Calculated properties

According to HISS, a (001)-oriented surface of Fr5HF4 (I4/m) (t_film = 12.3 Å) has a calculated E_g of 3.6 eV.
At the r2SCAN level, NbIr (Pnma) shows an atomic volume of 16 Å³/atom. In the lab, NbIr (P4/mmm) shows a volume of 15.67 Å³/atom (diffraction).
At the r2SCAN level, Be substituting for Sn in IrSn2 (Fm-3m) (3.12% Be) shows a mean density of states in a window of roughly ±0.4 eV centred on E_F of 0.449 states/eV per atom.
According to r2SCAN, As substituting for S (next to 3 Cd) in PbCd3S4 (Pm) (1 in 16) has an a-axis lattice constant of 6.989 angstrom, a b-axis lattice constant of 4.280 angstrom, a c-axis length of 7.338 angstrom, an average bond length at the dopant site (3 nearest neighbors) of 2.619 angstrom and a change in average atomic volume of 0.912 %.